[optB86b-vdW] monoclinic TlAsSe2 [No. 14]: lattice parameter a = 6.265 Å, b-axis lattice constant = 23.706 Å, c-axis length = 12.419 Å, ∠(a, c) = 107.91 deg
[revPBE] ferroelectric lithium niobate: bulk modulus B0 = 91 GPa [measured: bulk modulus = 117.38 GPa (trigonal, single crystal, 298 K, Hill average of single-crystal constants, adiabatic, ultrasonic pulse)]
[MS2] pyrite-type platinum diantimonide [No. 205]: bulk modulus B0 = 123 GPa
[GLLB-SC] orthorhombic barium bromide [No. 62], structure relaxed with r2SCAN+rVV10: calculated electronic band gap = 7.4 eV
[B3LYP] tetragonal Na2ZnGe2Se6 [No. 140]: lattice parameter a = 8.130 Å, c-axis length = 19.370 Å [measured: a = 7.757, c = 18.734 Å (293 K, diffraction)]
[PBE0, Reuss's bound, as under hydrostatic pressure] NaCaB5O6(OH)6·5H2O [P-1]: bulk modulus B0 = 32 GPa
[HSEsol] hexagonal perovskite Ba3MgSb2O9: atomic volume = 14 Å³ per atom [measured: volume = 14.21 Å³/atom (diffraction)]
[HSEsol] orthorhombic CsCeCdSe3 [No. 63]: lattice parameter a = 4.374 Å, b-axis lattice constant = 15.797 Å, c-axis length = 11.373 Å [measured: a = 4.388, b = 15.758, c = 11.424 Å (153 K, diffraction, on the paper's own axes)]
[optB86b-vdW] NbIr [P4/mmm]: atomic volume = 16 Å³ per atom [measured: volume = 15.67 Å³/atom (diffraction)]
[rev-vdW-DF2] Lu2O3 [Ia-3]: elastic constant C33 = 241 GPa, elastic constant C44 = 79.3 GPa, elastic constant C66 = 79.3 GPa
[r²SCAN] C15 LaRh2 [Fd-3m]: lattice parameter a = 7.650 Å [measured: a = 7.646 Å (C15, X-ray diffraction)]
[PBE+D3] magnetite (Fe3O4) [Fd-3m] (remark: D3 may have made this false; without LO-TO splitting): ω_max(Γ) = 616 cm-1 [measured: highest zone-centre phonon = 667 cm⁻¹ (magnetite (inverse spinel), micro-Raman)]
[r2SCANh] D022 vanadium trialuminide: lattice parameter a = 3.732 Å, c-axis length = 8.228 Å [measured: a = 3.78, c = 8.321 Å (D022)]
[r²SCAN] Na2ZnGe2S6 [Cc]: cohesion energy = 3.50 eV/atom
[AM05] A15 V3Ir: heat of formation = -0.5 eV/atom
[HSEsol] orthoferrosilite (ferrous metasilicate): heat of formation = -2.4 eV/atom [measured: formation enthalpy = -1194 kJ/mol (ferrosilite, 298 K)]